First-principles data

BiCoO5As in P-1, #2 by r²SCAN+rVV10 -> largest atom-resolved magnetic moment 2.53 Bohr magnetons, saturation magnetization 0.00 T, magnetic energy difference ΔE = E_other − E_FM (lowest-energy other order) -8 meV per magnetic atom
Nb6RhAu in Pm-3, (312) surface by r2SCAN -> surface energy σ 2.52 J/m2
HgC2NH8Br3 in P2_1/m, #11 by r²SCAN+rVV10 -> compression modulus 14 GPa
BiCaO2Cl in P2_1/m, #11 by PBEsol ΔSCF, scaled to measurement -> estimated energy of the first Ce³⁺ 4f–5d absorption band 3.49 eV
Ba8Ta7ReO16N8 in P4mm by r2SCAN -> theoretical density 8.59 g/cm3, formation energy with respect to competing phases 79 meV per atom, cohesive energy (E_coh) 6.58 eV/atom
SiO2 in Pm-3m, V on Si's site by the study of a defect (r²SCAN, against HSE06's band edges) -> defect formation energy at mid-gap under the most favorable growth conditions 1.24 eV
thallium titanium oxide Tl2TiO3 in Pnma, #62 by r2SCAN -> theoretical density 8.52 g/cm3, formation energy with respect to competing phases 84 meV per atom, cohesive energy (E_coh) 4.89 eV/atom
AlTaO4 in C2/m, neutral O vacancy by r2SCAN -> change in net magnetic moment per vacancy 0.00 Bohr magnetons
Zr3Zn in I4/mmm, (112) surface by r2SCAN -> surface energy σ 1.68 J/m2
Mo8Ga15AsO48 in Fmm2, #42 by r²SCANh (remark: the magnetic order is undecided) -> magnetization M 0.00 μ_B/atom
HgSi29N40 in Pm, #6 by r2SCAN -> formation enthalpy -1.14 eV/atom
intermetallic MoPt2 in Immm, #71 by r2SCAN -> compression modulus 296 GPa